Simulation summary

Within HSE06, Ba4AgAu2Bi [R3m, #160] (ordered R3m structure with 25% unlike-atom pairs) is found to have a density of states within about 0.4 eV of the Fermi level of 0.519 states/eV per atom.
PtCo4 [I4/m] was studied in PET-OMat-S (machine-learned potential), where its lowest optical phonon at the zone centre (negative if imaginary) equals 145.9 cm⁻¹.
Within r2SCAN+rVV10, PtNi [P2_13, #198] is found to have a net moment of 0.66 μB per atom. Experiment gives Ni0.5Pt0.5 (alloy, Fm-3m) a saturation moment per atom of 0.22 μB (average moment per atom).
Within r2SCAN, MnCo4In3 [R-3m, #166] (ε_biax = +1% in the (0001) plane) is found to have a density of states within about 0.2 eV of the Fermi level of 0.899 states/eV per atom, a spin polarisation near the Fermi level of -51.33 % and a largest spin moment on one atom of 3.682 μB.
CaIrO3-type gallium sesquioxide [Cmcm, #63] was studied in GFN1-xTB (tight binding), where its energy relative to the C2/m structure equals 351.9 meV/atom.
Cd3SSeTe [Imm2, #44] was studied in Stillinger-Weber (force field), where its lowest optical phonon at the zone centre (negative if imaginary) equals 74.22 cm⁻¹.
Al4CO4 [Cmc21] (-1% uniaxial strain along [100]) was studied in MACE-MPA-0 (machine-learned potential), where its energy relative to the unstrained cell equals 0.844 meV/atom and its uniaxial stress, positive in tension equals -2.140 GPa.
BaSrPdAg3Ga4 [I2_12_12_1, #24] was studied in r2SCAN, where its lattice constant a equals 6.420 Å, its lattice constant b equals 6.438 Å, its lattice constant c equals 21.48 Å, its density equals 6.987 g/cm³, its mean distance to the nearest neighbour equals 2.780 Å and its shortest distance from Pd to its first shell of neighbours equals 2.576 Å.
Within vdW-DF2, Y2Pt3PdAl2 [P3m1, #156] is found to have a density of states within about 0.2 eV of the Fermi level of 0.509 states/eV per atom.
Bi3S4 [R-3m, #166] (ε_biax = -1.6% in the (0001) plane) was studied in LDA (remark: doubtful), where its energy relative to the unstrained cell equals 3.491 meV/atom.
Within SCAN+rVV10, WFe3Si2 [P4/mmm, #123] (pressurized to 6 GPa) is found to have a theoretical band gap of 0.00 eV.
Within r2SCAN, EuZnSbF [P4/nmm, #129] is found to have a density of states within about 0.2 eV of the Fermi level of 2.195 states/eV per atom, a spin polarisation near the Fermi level of 99.12 % and a largest spin moment on one atom of 6.562 μB.
Within MACE-MPA-0 (machine-learned potential), CsGeSb [P6_3mc, #186] is found to have a shear modulus (Hill average) of 18.16 GPa, a Young's modulus (Hill average) of 46.14 GPa, an elastic constant C11 of 54.75 GPa, an elastic constant C12 of 19.51 GPa, an elastic constant C13 of 21.68 GPa and an elastic constant C33 of 67.67 GPa.
Y8C2BiPb3 [Amm2, #38] was studied in PBEsol, where its density of states within about 0.4 eV of the Fermi level equals 0.457 states/eV per atom.
KAlSe2 [I-42d] (at 4 GPa) was studied in r2SCAN, where its volume equals 25.3 Å³ per atom.
Within rVV10, Ga2Te2ClBr [P-1, #2] (ordered P-1 structure with 50% unlike-atom pairs) is found to have a mean electron mass of 0.33 electron masses.
Within SOGGA11, Co3Cu2Ni [C2/m] (remark: doubtful: it includes the strain energy of another functional's geometry) is found to have an energy of formation of 0.17 eV per atom.
Within GLLB-SC, Zr2N2O [I4/mmm, #139] is found to have a theoretical smallest direct gap of 3.695 eV.
CoAuCu2In8 [I4/mmm] was studied in PET-OMat-S (machine-learned potential), where its energy of formation equals -0.06 eV per atom.
Within LDA, Cs3PSeS2 [Cm, #8] (ordered Cm structure with 33% unlike-atom pairs) (remark: doubtful: it includes the strain energy of another functional's geometry) is found to have an energy of formation of -1.00 eV per atom.
Pd3Al2Sn3 [R-3m, #166] was studied in PBEsol, where its lowest optical phonon at the zone centre (negative if imaginary) equals -113.1 cm⁻¹.
Within GW (G0W0 from PBEsol), Na2NiO3 [C2/m, #12] is found to have a theoretical band gap of 1.74 eV.
KIrS2 [R-3m, #166] was studied in RPA@r2SCAN, where its energy of formation equals -0.90 eV per atom.
1T-PdS2 [P-3m1] was studied in vdW-DF-cx, where its bulk modulus equals 77 GPa.